1. CdGaSbTe (space group R3m): r²SCAN with spin-orbit coupling signed inversion gap at the r2SCAN level (positive if normal, negative if inverted) 0.26 eV
2. Ba<sub>3</sub>O<sub>7</sub>Ta<sub>2</sub> (space group I4/mmm): r2SCAN meta-GGA K<sub>0</sub> 148 GPa
3. Hf<sub>2</sub>K<sub>3</sub>NaSe<sub>6</sub> (space group C2/m), no spin: r²SCAN+rVV10 E<sub>form</sub> -1.58 eV atom⁻¹
4. C<sub>3</sub>Sm<sub>2</sub>W<sub>2</sub> (space group C2/m): r2SCAN meta-GGA (remark: 4f moments left out) net spin moment 0.00 Bohr magnetons per atom
5. Hf<sub>2</sub>Te (space group P6<sub>3</sub>/mmc), (0001)-oriented surface: r2SCAN meta-GGA work function φ 4.80 eV
6. GeO<sub>5</sub>SrZr (space group C2/c): evGW0 from r²SCAN smallest direct gap from eigenvalue self-consistent GW0 6.62 eV
7. AgCa<sub>2</sub>Zn (space group P4/mmm), (1 0 2)-oriented surface: r²SCAN+rVV10 work function φ 3.03 eV
8. BiCrO3 (space group Pnma), (100) surface: r²SCAN+U+rVV10 (remark: about 0.8 eV less on a face of like energy) electron affinity E<sub>ea</sub> calculated with a semilocal XC functional 2.83 eV, VBM depth below vacuum (semi-local functional) 5.25 eV
9. Pd<sub>3</sub>P<sub>2</sub>S<sub>8</sub> (palladium thiophosphate) (space group P-3m1): HSE06+D3 net spin moment 0.00 Bohr magnetons per atom
10. Co<sub>4</sub>Sc<sub>5</sub>Zr (space group P4/mmm): r2SCAN meta-GGA mean atomic volume 17.2 Å^3/atom
11. ZrNiAl-type AlPdY, (11-21)-oriented surface: r2SCAN meta-GGA (remark: on the YPd side of (11−21), next to Y) r2SCAN H<sub>2</sub>S* dissociation barrier 0.08 eV, r2SCAN saddle-point energy for H<sub>2</sub>S dissociation -0.621 eV
12. Ba<sub>12</sub>Ga<sub>3</sub>O<sub>4</sub> (space group Im-3), (1 1 1)-oriented surface: r²SCAN+rVV10 specific surface energy 0.56 J m⁻²
13. Y15CoO16(O2)8 (space group Cm): PBE0 mean atomic volume 12.6 Å^3/atom
14. O<sub>6</sub>Se<sub>2</sub>Te (space group P2<sub>1</sub>/c): r²SCAN+rVV10 mean atomic volume 15.9 Å^3/atom
15. hexagonal Laves phase zirconium dialuminide: the RPA on formation and cohesion (on r²SCAN's orbitals) (remark: from hcp Zr) random-phase-approximation (RPA) formation energy -0.57 eV atom⁻¹ [experiment: formation enthalpy -147 kJ/mol (give or take 0.024, at 298 K, from a review of thermodynamic studies)]
16. pyrochlore yttrium digermanate, (2 1 1)-oriented surface: r2SCAN meta-GGA ionization energy 6.04 eV